DFT results

When YGa2 (P6/mmm) is measured, the formation enthalpy is -204.3 kJ/mol (powder, high-temperature direct synthesis calorimetry). DFT (PBEsol) predicts that YGa2 in P6/mmm has a formation energy of -0.72 eV/atom.